Compound	Space group	System	measured	Method	Remark	Result
beta-SrSi2	I41/amd	(110) surface, 4.7 Å film	-	PBE	-	average nearest-neighbor distance 2.616 angstrom; slab thickness between the outermost nuclei 3.341 angstrom; min. internuclear distance 2.310 angstrom
calcium boride (110) surface	No. 221	t_film = 14.7 Å	-	PET-OMat-S (machine-learned potential)	-	specific surface energy 2.79 J m⁻²
SnGe7	No. 38	substitutional Tl on the Sn site (Tl_Sn), sublattice concentration 1/4	-	r2SCAN	-	ΔE_sub 1.08 eV
hafnium zirconate (010) surface	No. 59	t_film = 7.1 Å	-	r2SCAN	-	E_vac − E_VBM 6.14 eV
SnSiGe2	No. 8	-	-	GFN1-xTB (tight binding)	-	bulk modulus B 73 GPa
GaAlN2 (11-20) surface	No. 156	t_film = 4.8 Å	-	PBE	-	electron affinity χ 3.92 eV
rubidium nickel trichloride	No. 194	neutral Cl vacancy (V_Cl), 30-atom simulation cell, with respect to the elemental phases	-	PET-OMat-S (machine-learned potential)	-	formation energy E_f 1.96 eV
Ge2CO2	I-4m2	sheet, 4 layers	-	LDA	-	effective mass of electrons 0.27 m0
orthorhombic PdS2	Pbca	sheet, 2 layers	-	rVV10	-	average nearest-neighbor distance 2.203 angstrom; vertical height h between the lowest and highest atoms 5.118 angstrom; average interlayer distance d 3.804 angstrom
palladium monosilicide (001) surface	No. 59	t_film = 15.0 Å	-	vdW-DF	-	electronic DOS in a window of about ±0.2 eV centered on the Fermi energy 0.178 states/eV per atom
Ge2SeTe	P21/m	sheet, 1 layer	-	LDA	-	E_vac − E_VBM 4.31 eV
CdCoF4 (010) surface	No. 65	t_film = 13.9 Å	-	RPBE	-	E_vac − E_VBM 5.32 eV
thorium(IV) silicate	-	(110)-oriented film, thickness of about 13 Å, with substitution of the outermost O by Se	-	HSE06	-	computed direct gap E_g,dir 2.659 eV
SrAg2As2 (100) surface	No. 129	t_film = 4.4 Å	-	PBEsol	-	specific surface energy 0.71 J m⁻²
HgCd2S2Se	No. 156	-	-	HSE06+D3(BJ)	-	computed energy gap 1.17 eV
WMoSe4	No. 187	substitutional Sc on the W site (Sc_W), sublattice concentration 1/4	-	rev-vdW-DF2	-	ΔE_sub -0.43 eV
3R-indium(II) selenide	-	2D sheet, number of layers: 1	InSe (rhombohedral gamma, R3m): band gap = 1.34 eV (few layers, 12 nm, photoluminescence)	vdW-DF-cx	-	computed energy gap 1.70 eV
Ga2AlN3	No. 44	substitutional Ti on the Ga site (Ti_Ga), sublattice concentration 1/10	Ga2AlN3 (alloy, P63mc): band gap = 4.09 eV (film, photoluminescence peak)	PBEsol	doubtful: the moment doesn't fit the electron count, so bands are partly filled on this k-mesh	computed widest DOS gap near the Fermi level E_F 2.676 eV; computed HOMO-LUMO gap 0.000 eV
WReS3Te	No. 11	substitutional Cl on the S site (Cl_S) (site 3 of 3), sublattice concentration 1/12	-	r2SCAN+rVV10	-	unit cell dimension a 5.605 angstrom; length of lattice vector b 3.203 angstrom; c 13.34 angstrom; average bond length at the dopant site (3 nearest neighbors) 2.778 angstrom; change in average atomic volume -0.067 %
quartz-type germanium(IV) oxide (0001) surface	-	t_film = 7.7 Å	-	PBE0@PBE	-	E_vac − E_VBM 10.03 eV
lead monoselenide	-	(110)-oriented film, ca. 13 Å thick	-	HSE06@PBE	-	computed direct gap E_g,dir 1.393 eV
Al3PAsSb (010) surface	No. 8	t_film = 8.2 Å	-	HSE06@PBE	-	electron affinity χ 3.99 eV
GeSn3Si2N8	No. 6	-	-	PBEsol	doubtful	directionally averaged hole effective mass (harmonic mean) 8.702 m0
LuYPCl (11-20) surface	No. 160	t_film = 5.9 Å	-	PET-OMAD-S (machine-learned potential)	-	specific surface energy 0.96 J m⁻²
ScHfFe4	No. 216	neutral Fe vacancy (V_Fe), 24-atom simulation cell, with respect to the elemental phases	-	PBEsol	-	formation energy E_f 2.94 eV
Ga3AlAs4	Cm	(010) surface, 6.1 Å film	-	PBE	-	specific surface energy 0.64 J m⁻²
HfTaC2	R-3m	(11-20) surface, 6.4 Å film	-	r2SCAN	-	work function Φ 3.69 eV
MoCr2Si6 (001) surface	No. 21	t_film = 19.3 Å	-	vdW-DF-cx	doubtful: it includes the strain energy of another functional's geometry	specific surface energy 2.32 J m⁻²
ZrPbPBr	No. 31	2D sheet, number of layers: 1	-	optB88-vdW	-	work function Φ 4.45 eV
Hf2S	P63/mmc	P substituting for S, 1 in 8	-	PBE	-	electronic DOS in a window of about ±0.4 eV centered on the Fermi energy 0.369 states/eV per atom
Re3MoO12	No. 123	neutral O vacancy (V_O) (site 5 of 5), 32-atom host supercell	-	PBEsol	-	electronic DOS in a window of about ±0.4 eV centered on the Fermi energy 0.259 states/eV per atom
Al5PAs4 (100) surface	No. 119	t_film = 6.0 Å	-	LDA	-	electron affinity χ 5.19 eV